DFT results

formula	symmetry	case	functional	remark	result	experiment
triclinic ordered Ag$_{2}$SnSe$_{1.5}$S$_{0.5}$Te	No. 1	-	SevenNet-0+D3(BJ) (machine-learned potential)	-	isotropic shear modulus μ (Hill approximation) 4.81 GPa; isotropic Young's modulus in the Voigt–Reuss–Hill (VRH) scheme 13.93 GPa; highest Gamma-point phonon wavenumber of the calculated cell 304.8 cm⁻¹; enthalpy of mixing ΔH$_{mix}$ from the Cmc21 end members Ag$_{2}$SnSe$_{2}$Te and Ag$_{2}$SnS$_{2}$Te -0.393 meV atom⁻¹; isotropic Poisson ratio (VRH) 0.449; longitudinal wave velocity of the polycrystalline aggregate 2.996 km/s	-
trigonal silver(I) phosphate (Ag$_{3}$PO$_{4}$)	No. 164	-	r²SCAN	-	mean atomic volume 13.8 Å^3/atom	Ag3PO4 (P-43n): volume 13.68 Å³/atom (diffraction)
Ni2PtRuGe2	P4mm	-	PET-OMat-S (machine-learned potential)	-	stiffness matrix element C44 52.89 GPa; isotropic Poisson ratio (VRH) 0.382	-
rhombohedral strontium hafnate (SrHfO$_{3}$)	No. 148	-	TPSSh	-	calculated electronic band gap 5.70 eV	SrHfO3 (cubic perovskite, Pm-3m): band gap 6.1 eV
LiSbSe2	R-3m	-	PET-OMat-S+D3(BJ) (machine-learned potential)	-	lowest Γ-point phonon frequency excluding acoustic modes (imaginary reported as negative) 58.49 cm⁻¹	-
Sc2SeI4	I4/mmm	-	PET-OMAD-S (machine-learned potential)	-	ΔH$_{f}$ -0.38 eV per atom	-
monoclinic AlSiTe$_{3}$	No. 12	-	DFT-LDA	doubtful: it includes the strain energy of another functional's geometry	ΔH$_{f}$ -0.25 eV per atom	-
orthorhombic AuMgBa$_{2}$	No. 38	-	GGA-PBEsol	-	lowest Γ-point phonon frequency excluding acoustic modes (imaginary reported as negative) 43.37 cm⁻¹; electron-phonon coupling strength λ 0.346; electron mean free path at 300 K 5.104 nm	-
CSi3	P-6m2	-	HSE	-	mean atomic volume 14.7 Å^3/atom	-
orthorhombic VFeAg$_{2}$S$_{4}$	No. 38	-	rev-vdW-DF2	not the ground state	DOS near E$_{F}$ (about ±0.4 eV) 0.670 states/eV per atom; spin polarization near E$_{F}$ 25.03 %; largest single-site spin moment (m$_{max}$) 2.827 Bohr magnetons	-
trigonal ordered In$_{0.25}$Ga$_{0.75}$Sb$_{0.5}$As$_{0.5}$	No. 156	-	HSE	-	DOS near E$_{F}$ (about ±0.2 eV) 0.017 states/eV per atom	-
monoclinic LaAsS$_{2}$	No. 8	-	GGA-PBEsol	-	mean distance d$_{avg}$ of the 6 nearest atoms from the La site 2.856 Å	-
cubic indium niobate (InNbO$_{4}$)	No. 216	-	r²SCAN	without LO-TO splitting	highest Γ-point phonon frequency 991 cm⁻¹	InNbO4 (P2/c): highest zone-centre phonon 817 cm⁻¹ (powder, Raman spectroscopy)
hexagonal CuAgBa$_{2}$As$_{2}$	No. 187	-	r²SCAN	-	cell length a 4.501 Å; c-axis lattice parameter 9.103 Å; density ρ 6.196 g cm⁻³; average distance from each atom to its closest neighbor 2.879 Å	-
tetragonal GaCo$_{2}$Y$_{3}$	No. 123	-2.25% biaxial strain in the (001) plane	LDA (VWN)	-	calculated electronic band gap 0.00 eV	-
tetragonal Ga$_{4}$GeBi$_{2}$Se	No. 121	-	SevenNet-0 (machine-learned potential)	-	incompressibility 34 GPa	-